Computed values

Crystal, Space group, Case, Theory, Remark, Result, measured
monoclinic MnAu3Cd, "P21/m, No. 11", -, SevenNet-0 (machine-learned potential), -, GH 9.72 GPa; Young's modulus (Voigt–Reuss–Hill average) 28.26 GPa; Poisson's ratio from the Hill-averaged bulk and shear moduli 0.454; aggregate compressional wave velocity VP 2.876 km/s; polycrystalline shear wave velocity 0.836 km/s; ΘD (elastic) 108.1 K, -
rhombohedral HfOI2, "R3m, No. 160", at 1 GPa, PET-OMAD-S+D3(BJ) (machine-learned potential), -, volume per atom 22 Å3/atom, -
rhombohedral Bi3SbTe6, "R3m, No. 160", -, LDA, doubtful: it includes the strain energy of another functional's geometry, heat of formation -0.2 eV atom⁻¹, -
Fe2Pd9Bi, I4/mmm, at 7.5 GPa, PBEsol, not the ground state, ΔV/V -3.677 %, -
LiCd2InSe4, I-42m, -, rMGGAC, -, calculated energy band gap 2.4 eV, -
monoclinic YSO, "C2/m, No. 12", "ordered, space group Cm, 54% unlike pairs", HISS, -, calculated energy band gap 4.2 eV, -
tetragonal Rh3IrAl4, "P4/mmm, No. 123", -, r²SCAN, -, crystal density 9.537 g/cm^3; mean distance to the closest neighbouring atom 2.579 Å; lattice constant a 2.980 Å; unit-cell edge length c 11.94 Å; average nearest-neighbor distance at the 8-coordinate Ir site 2.595 Å, -
monoclinic W2ReS4Se2, "Cm, No. 8", at 4 GPa, vdW-DF2, -, calculated energy band gap 0.0 eV, -
tetragonal BaSrCa2As2O, "I4mm, No. 107", -, HSE06, -, calculated energy band gap 1.5 eV, -
tetragonal La2GdAg, "I4/mmm, No. 139", -, PET-OMat-S (machine-learned potential), -, C44 30.77 GPa; Poisson's ratio from the Hill-averaged bulk and shear moduli 0.249; aggregate compressional wave velocity VP 2.892 km/s; polycrystalline shear wave velocity 1.671 km/s; ΘD (elastic) 175.7 K, -
tetragonal V5Cr3, "P4/mmm, No. 123", under uniaxial strain of +1% in the [110] direction, r²SCAN, -, reflectivity R(λ = 589 nm) 57.55 %; real refractive index (589 nm) 3.929; extinction coefficient k at 589 nm 3.567; real refractive index (193 nm) 0.589; extinction coefficient k at 193 nm 2.425, -
hexagonal Ba2TlPCl2, "P-6m2, No. 187", under uniaxial strain of -2.25% in the [1-100] direction, LDA, -, elastic strain energy 1.551 meV/atom; uniaxial normal stress (compression negative) -0.629 GPa, -
trigonal Ni2PtAl3, "P3m1, No. 156", -, r²SCAN, -, crystal density 8.124 g/cm^3; mean distance to the closest neighbouring atom 2.466 Å; lattice constant a 2.771 Å; unit-cell edge length c 12.10 Å; average nearest-neighbor distance at the 12-coordinate Pt site 2.707 Å, -
L21 MnCo2Si, -, -, LDA, -, heat of formation -0.4 eV atom⁻¹, "formation enthalpy = -169 kJ/mol (at 298 K, by direct synthesis calorimetry)"
rhombohedral LiSbSe2, "R-3m, No. 166", -, PET-OMat-S (machine-learned potential), -, compression modulus 39 GPa, -
rhombohedral CuAlS2, "R3m, No. 160", -, MACE-MPA-0 (machine-learned potential), -, heat of formation -0.7 eV atom⁻¹, -
orthorhombic Bi2SbS4, "Imma, No. 74", under uniaxial strain of -1% in the [100] direction, r²SCAN, -, volume per atom 27 Å3/atom, -
cubic VIrCoGa, "F-43m, No. 216", -, PBEsol, -, volume per atom 13 Å3/atom, -
Pb2CoSbO6, Fm-3m, -, PBEsol+DMFT, -, maximum dynamically screened moment of a d shell in the paramagnetic state 3.703 μ_B; max. d-shell μ_inst 3.739 μ_B, -
trigonal Au2Pt7, "P-31m, No. 162", -, LDA, -, calculated energy band gap 0.0 eV, -
monoclinic MgCs2SiTeSe3, "Cm, No. 8", -, PET-OMat-S (machine-learned potential), -, frequency of the lowest Γ-point optical mode (negative values denote imaginary frequencies) 22.38 cm⁻¹, -
tetragonal CS2, "P42/mnm, No. 136", at 4 GPa, HLE16, doubtful, hole effective mass (harmonic mean over directions) 0.968 m_e, -
NaHf2Cl6, P-31m, -, r²SCAN, -, volume per atom 24 Å3/atom, -
Zr4FeGa, P4/mcc, -, r²SCAN, -, heat of formation -0.2 eV atom⁻¹, -